Calculated properties

Calculations on arsenopyrite (FeAsS) with r²SCAN yield a K0 of 152 GPa. In experiments on it, the bulk modulus is 123 GPa (powder, synchrotron X-ray diffraction in a diamond anvil cell to 28.2 GPa). With r²SCAN, we obtain for monoclinic BiAlS2 (P2/c) a K0 of 77 GPa. Calculations on CaAuTl (Cmcm) with r²SCAN yield a K0 of 46 GPa. With r2SCAN+rVV10, we obtain for KZnAs (P63/mmc) a K0 of 38 GPa. Calculations on Heusler Co2FeGe with r²SCAN yield a K0 of 212 GPa. With r²SCAN, we obtain for Na4B2O5 (C2/c) a K0 of 58 GPa. Calculations on trigonal CaAg2Te2 (P-3m1) with r2SCAN+rVV10 yield a K0 of 49 GPa. Calculations on Cr2SiO4 (Fddd) with r2SCAN+U yield a K0 of 117 GPa. When it is measured, the bulk modulus is 94.7 GPa (thenardite structure, high-pressure structure refinement).